Simulation summary

magnesium zinc sulfide (Mg4ZnS5) [R3m]; r2SCAN; calculated smallest direct band-gap energy Eg,dir 3.29 eV
Gd2S3-type scandium sesquioxide; r2SCAN; formation energy per atom -3.71 eV per atom [lab value: Sc2O3 (cubic, Ia-3): formation enthalpy = -1909 kJ/mol]
strontium calcium oxide (SrCaO2) [P4/mmm]; r2SCAN0; ε(0) 20.0
elemental manganese (Mn) [Im-3m]; r2SCAN+rVV10; net spin moment 0.00 μB/atom
yttrium uranium oxide (Y3U2O10) [C2/m]; r2SCAN; mass per unit volume 7.95 g/cc; decomposition energy ΔEd (compound minus competing phases) 2 meV/atom; cohesive energy Ec 7.20 eV per atom
NH4Cu4P4O12F4Cl [P4/nmm]; r2SCAN+U+rVV10; net spin moment 0.00 μB/atom
yttrium tantalum germanide (YTaGe) [P4/nmm]; r2SCAN+rVV10; width of the hyperbolic energy window 0.00 eV; C* (CIE L*C*h) 3; L* value 74; CIELAB red–green component 2; colour coordinate b* -1; smallest eigenvalue of the plasma frequency tensor 1.98 eV
Sc3Rh5Si2 [P4/mbm]; r2SCAN; mass per unit volume 7.52 g/cc; decomposition energy ΔEd (compound minus competing phases) 3 meV/atom; cohesive energy Ec 5.93 eV per atom; density of states at the Fermi level 0.26 per eV per atom
YMgAu intermetallic [P-62m]; r2SCAN; net spin moment 0.00 μB/atom
thorium tantalum oxide (ThTa2O7) [C2/m], element: O, hole: whole; r2SCAN, with a whole hole; first inflection point of the O K-edge with a full core hole 531.6 eV; photon energy of the first O K-edge NEXAFS peak (FCH) 532.3 eV; full-core-hole (FCH) O 1s photoabsorption cross section at the lowest-energy peak 0.821 Mb; O K-edge XANES main peak position with a full core hole 536.8 eV
ZnAl2Te4 [I-4]; r2SCAN; κL along a at 300 K (BTE, r2SCAN) 6.00 W m⁻¹ K⁻¹; lattice thermal conductivity along the b axis at 300 K (BTE, r2SCAN) 6.00 W m⁻¹ K⁻¹; lattice contribution to the c-axis thermal conductivity at 300 K from Boltzmann transport theory at the r2SCAN level 6.56 W m⁻¹ K⁻¹; phonon MFP at 50% of cumulative κL at 300 K from the Boltzmann transport equation with r2SCAN 99.7 nm; average lattice thermal conductivity κL at 300 K without isotope scattering (Boltzmann transport equation, r2SCAN) 6.39 W m⁻¹ K⁻¹; relative weight of four-phonon processes in the scattering of heat-conducting phonons at 300 K (r2SCAN Boltzmann transport) 8.0 %
zircon scandium orthovanadate; HSE06; highest Γ-point phonon frequency without LO–TO splitting (HSE06) 963 cm⁻¹; IR intensity of the strongest mode (HSE06) 3375 km/mol per formula unit; volume-normalised total infrared band strength at the HSE06 level 106.80 km/mol per Å³; strongest IR line intensity normalized to the sum of all IR intensities, calculated with HSE06 45 %; frequency ω of the mode with the highest IR intensity at the HSE06 level 795 cm⁻¹ [lab value: highest zone-centre phonon = 914.2 cm⁻¹ (powder, Raman)]
Ti3GeN(150) [Cmcm]; r2SCAN; surface energy γ 2.10 J m⁻²
magnesium tetraboride (MgB4) [Pnma]; r2SCAN+rVV10; G-modulus 119 GPa; Young modulus 289 GPa
vanadium rhodium silicide (V6RhSi) [Pm-3]; r2SCAN; G-modulus 104 GPa; Young modulus 270 GPa
BeZnGe2N4 [I-4]; perturbation theory (r2SCAN); optical dielectric constant (AMSET input) 5.3